Calculated properties

Crystal	Space group	System	measured	Method	Remark	Result
Fe13Ga3	Amm2	(011) surface	-	r2SCAN meta-GGA	-	surface energy 2.1 J/m²
Y4Si3	I-43d	(411) surface	-	r2SCAN meta-GGA	-	surface energy 1.4 J/m²
Tm5S7	C2/m	-	-	r2SCAN+rVV10	-	formation energy -2.4 eV per atom
NaZnSb (001)	P4/nmm	-	-	r2SCAN meta-GGA	-	surface energy 0.2 J/m²
Na2GaAlSn4	P21	(010) surface	-	r2SCAN meta-GGA	may be polar	surface energy 0.6 J/m²
CaCo4Sn2Sb10	P1	-	-	HSE06 hybrid DFT	-	calculated least direct gap 0.62 eV
TlLa2NbMo2O12	P-1	-	-	r2SCAN meta-GGA	-	shear modulus 21 GPa; Young's modulus 55 GPa
CaBi2	Cmcm	-	-	a learned potential	-	height above the crystal of the lowest other structure that a search finds, as a learned potential, and not DFT, relaxes both 9 meV per atom
PtTi4N3	P63/mmc	-	-	r2SCAN meta-GGA	-	formation energy -1.7 eV per atom
KAuBiBr	P4/nmm	-	-	optB86b-vdW	-	volume 34 Å³ per atom
Rb3Cu5O4	P-1	-	-	r2SCAN meta-GGA	-	bulk modulus 20 GPa
BaLa2Nb2WO12	C2/c	-	-	r2SCAN meta-GGA	-	shear modulus 27 GPa; Young's modulus 73 GPa
InGa3As4	Pmn21	-	-	r2SCAN meta-GGA	-	bulk modulus 68 GPa
CaThV2O8	C2/c	-	-	r2SCAN+U	-	lattice thermal conductivity along a at 300 K by the Boltzmann equation in r2SCAN+U 4.11 W/(m K); lattice thermal conductivity along b at 300 K by the Boltzmann equation in r2SCAN+U 3.18 W/(m K); lattice thermal conductivity along c at 300 K by the Boltzmann equation in r2SCAN+U 3.76 W/(m K); lattice thermal conductivity in its best direction at 300 K by the Boltzmann equation in r2SCAN+U 4.12 W/(m K); free path beyond which half of the heat is carried at 300 K by the Boltzmann equation in r2SCAN+U 32.2 nm; mean lattice thermal conductivity with one isotope of each element at 300 K by the Boltzmann equation in r2SCAN+U 3.56 W/(m K)
Sn3O4	P21/c	gap: HSE06, wavelength: 193, period: 100, width: 30, height: 150	-	Meep, on r2SCAN with the gap of HSE06	-	wire-grid extinction ratio at 193 nm 19.9 dB; wire-grid transmittance at 193 nm 29 %
ZnAuPS4	I-4	(101) surface	-	r2SCAN+rVV10	-	surface energy 0.3 J/m²
BaInTiNbO6	R3m	-	-	HSE06 hybrid DFT	-	calculated band gap 0.9 eV
ScMo(BO3)2	R-3	temperature: 300	-	Boltzmann equation in r2SCAN+U	without scattering by spins	mean lattice thermal conductivity at 300 K by the Boltzmann equation in r2SCAN+U 22.77 W/(m K); lattice thermal conductivity in r2SCAN+U at 300 K in the worst direction 19.1 W/(m K); ratio of the best direction's lattice thermal conductivity to the worst's at 300 K by the Boltzmann equation in r2SCAN+U 1.29
Rb2Sn2O3	I213	-	Rb2Sn2O3 (R-3m): volume = 23.07 Å³/atom (diffraction)	r2SCAN meta-GGA	-	volume 23 Å³ per atom
Ca2Sc4SiS5	P2/m	-	-	r2SCAN meta-GGA	-	shear modulus 59 GPa; Young's modulus 143 GPa
LiCuO2	C2/m	temperature: 300	-	Boltzmann equation in r2SCAN+U	-	mean lattice thermal conductivity at 300 K by the Boltzmann equation in r2SCAN+U 15.52 W/(m K); lattice thermal conductivity in r2SCAN+U at 300 K in the worst direction 5.68 W/(m K); ratio of the lattice thermal conductivity in r2SCAN+U at 300 K in the best direction to that in the worst 5.8; mean width of the phonons, as a share of their frequency, in r2SCAN+U at 300 K 3.6 %; share of the lattice thermal conductivity that is tunnelling between modes at 300 K by the Boltzmann equation in r2SCAN+U 2.04 %
HfNb2Bi	P42/mmc	-	-	r2SCAN+rVV10	-	magnetic moment 0.0 μB per atom
Li3MgGeP3	Cc	-	-	r2SCANh	-	calculated band gap 2.0 eV
half-Heusler LuNiSb	F-43m	-	-	r2SCAN meta-GGA	-	formation energy -1.0 eV per atom